Computed values

K2NaScF6 in P4/mmm, No. 123, P4/mmm-ordered, unlike-pair fraction 33%
functional: PET-OMAD-S (machine-learned potential)
mean atomic volume: 15.7 A^3/atom
expt.: K2NaScF6 (Fm-3m): volume = 15.20 Å³/atom (diffraction)